Computed values

compound & symmetry & system & method & remark & result & measured \\
\hline
rock-salt YSb & - & neutral yttrium-site vacancy (V_{Y}), yttrium-rich, 32 atoms/cell & PBEsol & - & formation energy E_f 4.8 eV & - \\
ZrCuSi2 & P4/nmm & neutral zirconium-site vacancy (V_{Zr}), 32-atom supercell, elemental reference states & PET-OMAD-S (machine-learned potential) & - & formation energy E_f 4.6 eV & - \\
Sb4SSe3Te2 & Cm & - & r2SCAN+D3(BJ) & - & calculated electronic band gap 0.6 eV & - \\
HfSn3O8 & Pmmm & neutral oxygen-site vacancy (V_{O}) (site 2 of 4), 24-atom supercell & PBE & - & calculated largest gap near EF 0.884 eV; calculated HOMO-LUMO energy gap ΔEHL 0.884 eV & - \\
Si3CGe2 & P3m1 & (11-20) face, 7.2 Å thin film & PET-OMat-S (machine-learned potential) & - & surface energy γ 0.6 J/m2 & - \\
ordered Sb2Se1.5Te1.5 & Pm & nanosheet, 2 ML & r2SCAN & - & calculated smallest direct gap 0.541 eV & - \\
Ga5AlAs6 & P3m1 & mercury on the gallium site (Hg_{Ga}) (site 5 of 5), substituted fraction x = 1/15 & PBE+D3(BJ) & - & calculated HOMO-LUMO energy gap ΔEHL 0.000 eV & - \\
BaNb2O6 & P-31m & - & r2SCAN & - & mean atomic volume 16 Å^3/atom & BaNb2O6 (P21/c): volume 13.86 Å³/atom (diffraction) \\
AlB2-type TaB2 & - & niobium on the tantalum site (Nb_{Ta}), 25% Nb doping & r2SCAN & - & mean density of states in a window of roughly ±0.4 eV centred on EF 0.310 states/eV per atom & - \\
Li2BaGa2 & I4/mmm & (100) face, 7.4 Å thin film & WC & doubtful: it includes the strain energy of another functional's geometry & surface energy γ 0.8 J/m2 & - \\
Ga3AlN2P2 & Cmm2 & - & PBEsol & - & cell length a 7.013 Å; lattice constant b 7.036 Å; c-axis lattice parameter 4.936 Å & - \\
BaFe2Al9 & P6/mmm & neutral native barium interstitial (Ba_{i}), 24-atom supercell, elemental reference states & SCAN & doubtful: it includes the strain energy of another functional's geometry & formation energy E_f 5.4 eV & - \\